compound	space group	case	functional	remark	result	experimental value
trigonal ordered InAs$_{0.5}$Sb$_{0.5}$	P3m1	cell parameters taken from In$_{2}$PSb	PBE	-	shear modulus (Hill average) 20.83 GPa; Young's modulus (Hill average) 55.28 GPa; elastic constant C11 82.53 GPa; elastic constant C12 42.51 GPa; elastic constant C13 32.09 GPa; elastic constant C33 100.2 GPa	-
BaCo2CN	Fmmm	+3% biaxial strain in the (001) plane	PBEsol	-	volume 17 Å³/atom	-
simple cubic Ge	Pm$\bar{3}$m	-	GFN1-xTB (tight binding)	-	density of states within about 0.2 eV of the Fermi level 0.518 states/eV per atom; mean Fermi velocity 12.21 10⁵ m/s; shear modulus (Hill average) 28.68 GPa; Young's modulus (Hill average) 78.51 GPa; elastic constant C11 150.8 GPa; elastic constant C12 74.26 GPa	Ge (Fd-3m): shear modulus 56.4 GPa (treated as isotropic solid), Young's modulus 131.6 GPa (isotropic aggregate from single-crystal elastic data)
hexagonal WSn$_{2}$	P6$_{2}$22	-	r2SCAN	-	computed band gap 0.2 eV	-
CuAu-type NaBi	-	under 1.5 GPa pressure	CHGNet 0.3.0 (machine-learned potential)	-	lowest optical phonon at the zone centre (negative if imaginary) 80.24 cm⁻¹	-
MnFeSe2	P-3m1	-1.6% uniaxial strain along [0001]	PET-OMat-S (machine-learned potential)	-	energy relative to the unstrained cell 1.952 meV/atom; uniaxial stress, positive in tension -2.421 GPa	-
hexagonal CrP	P6$_{3}$/mmc	-	LDA	-	volume 12 Å³/atom	CrP (Pnma): volume 12.47 Å³/atom (diffraction)
monoclinic SiBr$_{3}$	C2/m	-	CHGNet 0.3.0+D3(BJ) (machine-learned potential)	-	volume 31 Å³/atom	volume 33.76 Å³/atom (173 K, diffraction)
rhombohedral GaAlNAs	R3m	cell parameters taken from GaAlNP	PBE	-	mean distance to the nearest neighbour 2.080 Å; mean distance from the As site to its first shell of neighbours 1.965 Å	-
tetragonal ordered GeS$_{0.8}$Se$_{0.2}$	I4/mmm	-	SevenNet-0 (machine-learned potential)	doubtful: it relaxed to a cell whose proportions differ from the given one's by over 8%	formation energy -0.2 eV/atom	-
Ti2N2ClBr	Pmm2	-1.5% biaxial strain in the (001) plane	PBE+D3(BJ)	-	longest distance from N to its first shell of neighbours 1.997 Å; strain normal to the (001) plane 1.217 %	-
cubic K$_{6}$CdCl$_{8}$	Fm$\bar{3}$m	-	PET-MAD-S 1.6 (machine-learned potential)	without LO-TO splitting	highest zone-center phonon 202 cm-1	-
cubic Fe$_{3}$O$_{4}$	Fd$\bar{3}$m	biaxially strained by -1.6% in the (110) plane	PBEsol	not the ground state	density of states within about 0.4 eV of the Fermi level 0.860 states/eV per atom; spin polarisation near the Fermi level -91.12 %; largest spin moment on one atom 3.352 μB; energy relative to the unstrained cell 2.298 meV/atom; mean in-plane stress, positive in tension -2.863 GPa	unstrained Fe3O4 (Fd-3m): ordered moment 3.82 μB (single crystal, for Fe, 298 K, A (tetrahedral) site, 1.2% Ti, room temperature uncertain)
PbFCl	P63/mmc	+0.5% uniaxial strain along [0001]	PBEsol	doubtful	electron effective mass 0.58 m_e	-
Sr$_{2}$CuO$_{2}$I$_{2}$	-	two-dimensional (2D) nanosheet, ε$_{biax}$ = -0.5% in plane	PBEsol	-	work function 6.3 eV	-
Ta6HfC7	Immm	-	r2SCAN	-	density 14.19 g/cm³; mean distance to the nearest neighbour 2.233 Å; lattice constant a 3.170 Å; lattice constant b 4.488 Å; lattice constant c 22.18 Å; mean distance from the Hf site to its 6 nearest neighbours 2.265 Å	-
KNi4In2	I4/mcm	-	PBE	-	magnetic moment 0.0 μB/atom	-
trigonal MgZn$_{5}$S$_{6}$	P3m1	-	PBE0@PBE	-	computed smallest direct gap 4.232 eV	-
FeSn2	Fmmm	-	PBE	-	volume 19 Å³/atom	FeSn2 (I4/mcm): volume 18.92 Å³/atom (295 K, diffraction)
HfTi2VO8	P-4m2	-	HSE06	-	magnetic moment 0.1 μB/atom	-
zinc-blende Si$_{0.5}$Ge$_{0.5}$	-	-	GFN1-xTB (tight binding)	-	shear modulus (Hill average) 38.81 GPa; Young's modulus (Hill average) 99.55 GPa; energy relative to the Imm2 structure 12.73 meV/atom	-
tetragonal YIn$_{7}$N$_{8}$	P4/mmm	-	PET-OMat-S (machine-learned potential)	without LO-TO splitting	highest zone-center phonon 522 cm-1	-
gamma′-TaCo$_{3}$	-	-	PBEsol	-	lowest optical phonon at the zone centre (negative if imaginary) 172.4 cm⁻¹	-
tetragonal PF$_{5}$	I4/m	-	PBE+D3(BJ)	without LO-TO splitting	highest zone-center phonon 924 cm-1	-